DFT results

crystal  space group  case  functional  remark  result  experimental value
orthorhombic C6H3I3  #19  at 6 GPa  PET-MAD-S 1.6+D3(BJ) (machine-learned potential)  without LO-TO splitting  highest Γ-point phonon frequency 3246 cm⁻¹  -
defect chalcopyrite CdAl2Te4  I-4  -  DFT (PBEsol)  -  calculated bandgap 1.63 eV  -
MnCo5Tl6  Cmmm  +2% biaxial strain in the (001) plane  DFT (PBEsol)  -  unit-cell parameter a 4.541 Å; b-axis length 13.89 Å; c-axis length 6.256 Å; density 13.26 g/cm^3; average nearest-neighbour interatomic distance 2.725 Å; shortest Co–neighbor distance in the first coordination shell 2.674 Å  -
monoclinic nitrogen (N)  #4  at 2 GPa  B1WC  -  calculated bandgap 8.41 eV  N2 (Pa-3): optical gap = 8.5 eV (film, 6 K, VUV absorption)